DFT results

When CO2 (Pa-3) is measured, the volume is 14.82 Å³/atom (150 K, diffraction).
Task: estimate the r2SCAN+D3(BJ) result for CO2 (R-3c, rhombohedral) (remark: doubtful).
Answer: cell volume per atom 13.9 Å3/atom

Q: What does rSCAN give for HfZr3N (Pm-3m)?
A: The cell volume per atom is 18.8 Å3/atom.

Task: estimate the GFN1-xTB (tight binding) result for Ge3Si (P-4m2, tetragonal).
Answer: cell volume per atom 23.7 Å3/atom

Q: What does PET-OMat-S (machine-learned potential) give for Ni2SrSi2N (Fmmm, orthorhombic)?
A: The cell volume per atom is 14.7 Å3/atom.

Q: What does r2SCAN give for RuYRbH6 (F-43m, cubic)?
A: The cell volume per atom is 11.6 Å3/atom.

Task: estimate the r2SCAN result for Be2Ca3BaN4 (Amm2, orthorhombic).
Answer: cell volume per atom 16.1 Å3/atom

Task: estimate the PBEsol result for ZrLi2O3 (Cmmm, orthorhombic).
Answer: cell volume per atom 10.6 Å3/atom

Q: What does r2SCAN give for AuInBa2As2 (P-6m2, hexagonal)?
A: The cell volume per atom is 29.8 Å3/atom.

Q: What does PBEsol give for Nb2Ta2V (C2/m, monoclinic)?
A: The cell volume per atom is 16.7 Å3/atom.

Task: estimate the r2SCAN result for SnBe2GeP4 (I-4, tetragonal) (-1% equibiaxial strain in (001)).
Answer: cell volume per atom 18.4 Å3/atom

Task: estimate the MS-B86bl result for ZnNiY2 (Amm2, orthorhombic).
Answer: cell volume per atom 22.0 Å3/atom

Task: estimate the HSE06 result for AlYF6 (Fm-3m, cubic).
Answer: cell volume per atom 15.7 Å3/atom

Task: estimate the HISS result for YAgP (P-6m2).
Answer: cell volume per atom 20.0 Å3/atom

Q: What does optB88-vdW give for Sr2Ir2GaGe (P4mm)?
A: The cell volume per atom is 23.6 Å3/atom.

Task: estimate the PBEsol result for Li2ScGaTe4 (I-4).
Answer: cell volume per atom 31.1 Å3/atom

Q: What does r2SCAN give for SrAl2C2 (P-3m1) (+1% biaxial strain in the (0001) plane)?
A: The cell volume per atom is 14.4 Å3/atom.

Q: What does r2SCAN give for ZnNb2C (P63/mmc, hexagonal)?
A: The cell volume per atom is 14.5 Å3/atom.

Q: What does r2SCAN+D3(BJ) give for SnH4 (C2/c) (at 2 GPa)?
A: The cell volume per atom is 12.0 Å3/atom.

Task: estimate the r2SCAN result for Pb2FrF5 (I4/mmm, tetragonal).
Answer: cell volume per atom 19.9 Å3/atom

Task: estimate the r2SCAN result for Nb2TaSi2C5 (P3m1, trigonal).
Answer: cell volume per atom 12.7 Å3/atom

Task: estimate the optB88-vdW result for Ir6TiHf (Fm-3m, cubic).
Answer: cell volume per atom 15.1 Å3/atom

Task: estimate the PBEsol result for B4P3Sb (Amm2, orthorhombic) (-0.75% uniaxial deformation along [001]).
Answer: cell volume per atom 13.0 Å3/atom

Task: estimate the r2SCAN result for In4Al2AsSb5 (P3m1).
Answer: cell volume per atom 32.1 Å3/atom

Q: What does r2SCAN give for SnZnSb2 (Cm, monoclinic)?
A: The cell volume per atom is 31.5 Å3/atom.

Task: estimate the PBEsol result for BaZrN2 (P4/nmm) (at 16 GPa).
Answer: cell volume per atom 15.8 Å3/atom

Experimentally, unstrained Cu4Ti3 (I4/mmm) has a volume of 13.86 Å³/atom (diffraction).
Task: estimate the PBEsol result for Cu4Ti3 (I4/mmm, tetragonal) (-1% equibiaxial strain in (001)).
Answer: cell volume per atom 13.3 Å3/atom

Q: What does N12 give for InAl3SbAs3 (P3m1) (-1.5% biaxial strain in the (10-10) plane)?
A: The cell volume per atom is 24.7 Å3/atom.

In experiments on NiSi (Pnma), the volume is 12.10 Å³/atom (diffraction).
Q: What does HSE06 give for MnP-type NiSi (Pnma, orthorhombic)?
A: The cell volume per atom is 11.8 Å3/atom.

Q: What does PET-OMat-S (machine-learned potential) give for Al4CdAs4Te (R3m, rhombohedral)?
A: The cell volume per atom is 25.6 Å3/atom.

Q: What does PET-OMAD-S (machine-learned potential) give for Ga3As3Te4Se2 (P-1)?
A: The cell volume per atom is 23.8 Å3/atom.

Q: What does HSE06 give for AlV3Nb2 (R-3m, rhombohedral) (-1.2% equibiaxial strain in (11-20))?
A: The cell volume per atom is 14.9 Å3/atom.

Task: estimate the HSE06+D3(BJ) result for Sr2H4SeS3 (Cm, monoclinic) (-3% uniaxial deformation along [001]).
Answer: cell volume per atom 21.3 Å3/atom